DFT results

Compound & Space group & Case & experiment & Method & Remark & Result \\
\hline
tetragonal NbRh$_2$Zn & #139 & - & - & r2SCAN+D3(BJ)+SOC & - & DOS near E$_F$ (about ±0.2 eV) 0.347 states/eV per atom; Fermi velocity averaged over the Fermi surface 5.950 10⁵ m/s \\
hexagonal MnNi$_5$ & #187 & - & - & AM05+SOC & - & DOS near E$_F$ (about ±0.2 eV) 1.970 states/eV per atom; maximum local spin moment 1.226 Bohr magnetons; maximum absolute site-resolved orbital moment m$_{orb}$ 0.056 Bohr magnetons \\
hexagonal Hf$_2$GeN & #194 & lattice parameters set to Ti$_2$GeN values & - & r2SCAN+rVV10 & - & DOS near E$_F$ (about ±0.2 eV) 0.275 states/eV per atom \\
tetragonal ordered RhZn$_{0.5}$Mg$_{0.5}$ & #123 & - & - & MS-PBEl & - & DOS near E$_F$ (about ±0.2 eV) 0.593 states/eV per atom; Fermi velocity averaged over the Fermi surface 5.448 10⁵ m/s \\
monoclinic AgAu$_2$Al & #8 & lattice parameters set to MgAu$_2$Al values & - & DFT-LDA & - & DOS near E$_F$ (about ±0.2 eV) 0.307 states/eV per atom; Fermi velocity averaged over the Fermi surface 9.635 10⁵ m/s \\
hexagonal SrPt$_3$Ga$_2$ & #191 & - & - & rev-vdW-DF2 & - & DOS near E$_F$ (about ±0.2 eV) 0.259 states/eV per atom; Hill-averaged shear modulus G$_H$ 64.68 GPa; aggregate Young's modulus Y (VRH) 167.0 GPa; stiffness matrix element C11 214.2 GPa; stiffness matrix element C12 73.10 GPa; stiffness matrix element C13 92.28 GPa \\
In3P2As & P-3m1 & -1% uniaxial strain along [0001] & - & r2SCAN+D3(BJ) & - & DOS near E$_F$ (about ±0.2 eV) 0.449 states/eV per atom \\
Rh2AgSn & Fm-3m & - & - & HSE & - & DOS near E$_F$ (about ±0.2 eV) 0.300 states/eV per atom; Fermi velocity averaged over the Fermi surface 6.742 10⁵ m/s; Hill-averaged shear modulus G$_H$ 62.40 GPa; aggregate Young's modulus Y (VRH) 168.2 GPa; stiffness matrix element C11 234.4 GPa; stiffness matrix element C12 159.3 GPa \\
ThCr2Si2-type LaCo$_2$P$_2$ & - & external pressure of 6 GPa & LaCo2P2 (tetragonal, I4/mmm) at ambient pressure: ordered moment = 0.4 μB (for Co) & WC & - & DOS near E$_F$ (about ±0.2 eV) 0.650 states/eV per atom; near-E$_F$ spin polarization 28.39 %; maximum local spin moment 0.503 Bohr magnetons \\
hexagonal ScTiB$_4$ & #191 & - & - & OFR2 & - & DOS near E$_F$ (about ±0.2 eV) 0.255 states/eV per atom \\
cubic YHfInGa & #216 & - & - & r²SCAN & - & DOS near E$_F$ (about ±0.2 eV) 0.902 states/eV per atom; Fermi velocity averaged over the Fermi surface 3.971 10⁵ m/s \\
MoRu2Ni & P-6m2 & at 1.5 GPa & - & HSEsol & - & DOS near E$_F$ (about ±0.2 eV) 0.893 states/eV per atom; Fermi velocity averaged over the Fermi surface 3.967 10⁵ m/s \\
tetragonal Ta$_2$Pb & #139 & (110)-plane biaxial strain: -1.2% & - & TM & - & DOS near E$_F$ (about ±0.2 eV) 0.406 states/eV per atom; Fermi velocity averaged over the Fermi surface 5.201 10⁵ m/s; ΔE vs. the undeformed cell 6.238 meV atom⁻¹; ⟨σ$_∥$⟩ (tension positive) -4.275 GPa \\
LaCuPdIn & R3m & - & - & LAK & - & DOS near E$_F$ (about ±0.2 eV) 0.702 states/eV per atom; Fermi velocity averaged over the Fermi surface 4.327 10⁵ m/s \\
TiRuIrIn & F-43m & - & - & DFT-LDA & - & DOS near E$_F$ (about ±0.2 eV) 0.168 states/eV per atom; Fermi velocity averaged over the Fermi surface 2.788 10⁵ m/s \\
monoclinic Sn$_2$TiSe$_4$Te$_2$ & #12 & - & - & HSE06+D3(BJ) & - & DOS near E$_F$ (about ±0.2 eV) 0.248 states/eV per atom \\
orthorhombic CaZn$_2$GaAl & #44 & - & - & MS2 & - & DOS near E$_F$ (about ±0.2 eV) 0.358 states/eV per atom \\
rhombohedral PbGe$_2$Si$_2$ & #160 & lattice parameters set to SnGe$_2$Si$_2$ values & - & optB86b-vdW & - & DOS near E$_F$ (about ±0.2 eV) 0.073 states/eV per atom \\
tetragonal Sc$_2$ZrGaC & #123 & lattice parameters set to Sc$_2$TiGaC values & - & HISS & - & DOS near E$_F$ (about ±0.2 eV) 0.273 states/eV per atom \\
hexagonal ordered Hf$_2$In$_{0.5}$Al$_{0.5}$ & #187 & lattice parameters set to Sc$_4$InAl values & - & WC & - & DOS near E$_F$ (about ±0.2 eV) 1.001 states/eV per atom \\
Cd2Cu2SiGe & P-6m2 & - & - & vdW-DF-cx & - & DOS near E$_F$ (about ±0.2 eV) 0.368 states/eV per atom \\
tetragonal ScTaP & #129 & - & - & HSEsol+SOC & - & DOS near E$_F$ (about ±0.2 eV) 0.327 states/eV per atom \\
orthorhombic Mn$_2$C & #58 & - & - & rMS-RPBEl & - & DOS near E$_F$ (about ±0.2 eV) 0.485 states/eV per atom; near-E$_F$ spin polarization -13.77 %; maximum local spin moment 2.638 Bohr magnetons \\
orthorhombic TaTiW & #74 & lattice parameters set to ZrTiW values & - & HISS & - & DOS near E$_F$ (about ±0.2 eV) 0.718 states/eV per atom \\
orthorhombic Mn$_2$InGa$_2$ & #65 & - & - & DFT-LDA & not the ground state & DOS near E$_F$ (about ±0.2 eV) 0.657 states/eV per atom; near-E$_F$ spin polarization -32.14 %; maximum local spin moment 3.212 Bohr magnetons \\
InGa2AlSb4 & C2/m & - & - & HSE & - & DOS near E$_F$ (about ±0.2 eV) 0.416 states/eV per atom \\
trigonal TiNb$_2$Mo$_2$N$_5$ & #156 & - & - & GGA-PBEsol & - & DOS near E$_F$ (about ±0.2 eV) 0.399 states/eV per atom; Hill-averaged shear modulus G$_H$ 210.8 GPa; aggregate Young's modulus Y (VRH) 523.9 GPa; stiffness matrix element C11 604.5 GPa; stiffness matrix element C12 185.4 GPa; stiffness matrix element C13 185.4 GPa \\
Nb3Ni & Pm-3n & - & - & HSE & - & DOS near E$_F$ (about ±0.2 eV) 0.573 states/eV per atom \\
PdNiGe & P4/nmm & -0.75% biaxial strain in the (110) plane & - & MGGAC & - & DOS near E$_F$ (about ±0.2 eV) 0.160 states/eV per atom \\
rhombohedral Ni$_2$Ag$_3$ & #166 & - & - & TM & - & DOS near E$_F$ (about ±0.2 eV) 0.799 states/eV per atom; near-E$_F$ spin polarization -44.39 %; maximum local spin moment 0.334 Bohr magnetons \\
rhombohedral WCl$_3$ & #167 & - & - & LDA+U+SOC & doubtful: a missing or small moment may come from starting with too little spin, or none & DOS near E$_F$ (about ±0.2 eV) 0.743 states/eV per atom \\
rhombohedral ordered Sn$_{0.875}$Si$_{0.125}$ & #160 & (11$\bar{2}$0) plane strained biaxially by +1.5%, remaining dimensions unchanged & - & HSE & - & DOS near E$_F$ (about ±0.2 eV) 0.032 states/eV per atom; ΔE vs. the undeformed cell 5.163 meV atom⁻¹; ⟨σ$_∥$⟩ (tension positive) 1.617 GPa \\